Formula & Space group & System & Theory & Remark & Result & measured \\
\hline
Y3N2 & R-3m & (01-15) surface & r2SCAN+rVV10 & - & electron work function 2.6 eV & - \\
Cu2LiS4Sb & I-42m, tetragonal & - & r2SCAN meta-GGA & - & highest principal lattice thermal conductivity (LTC) at 300 K from an r2SCAN phonon BTE calculation 5.05 W/m-K & - \\
CoO6Y3 & Cmc21, orthorhombic & - & r2SCAN meta-GGA & the magnetic order is undecided & maximum on-site magnetic moment 2.72 μB; μ_0M_s 0.35 T; magnetic energy difference ΔE = E_other − EFM (lowest-energy other order) 1 meV per magnetic atom & - \\
Hf4TiN4 & I4/m & - & r2SCAN, intrinsic part, bands filled at 300 K & without its moments & unconventional spin Hall conductivity (r²SCAN, spin polarisation along the spin flow) 187 ħ/e S/cm; spin Hall conductivity (r2SCAN) -425 ħ/e S/cm & - \\
Cr2Mg3O7 & Cmc21, orthorhombic & - & r2SCAN+U & - & Λ50 (r2SCAN+U phonon BTE, 300 K) 31.1 nm; four-phonon contribution to the total scattering rate of heat-carrying phonons at 300 K (BTE, r2SCAN+U) 10.7 % & - \\
Ca3IrO6 & R-3 & - & r2SCAN meta-GGA & - & density 4.91 g/cm3; formation energy with respect to competing phases -48 meV per atom; cohesive energy 5.41 eV/atom & - \\
Mg2O9V4 & Cc, monoclinic & - & r2SCAN+U & - & cell volume per atom 10 Å³ per atom & - \\
mitrofanovite Pt3Te4 & - & - & r2SCAN+rVV10, harmonic & - & softest cell-doubling zone-boundary phonon in r2SCAN (imaginary frequencies given as negative) 21 1/cm; ω_max(Γ) (r2SCAN, no LO-TO splitting) 178 1/cm; frequency of the lowest-lying optic mode at the Brillouin-zone centre (r²SCAN, imaginary taken as negative) 30 1/cm; ⟨ωph⟩ (r2SCAN) 126 1/cm; ZPVE (r²SCAN) 23.4 meV per atom; ω_upper/ω_lower of the lowest phonon gap (r2SCAN, 1 if none) 1 & Pt3Te4 (R-3m): highest zone-centre phonon 187.2 cm⁻¹ (film, Raman) \\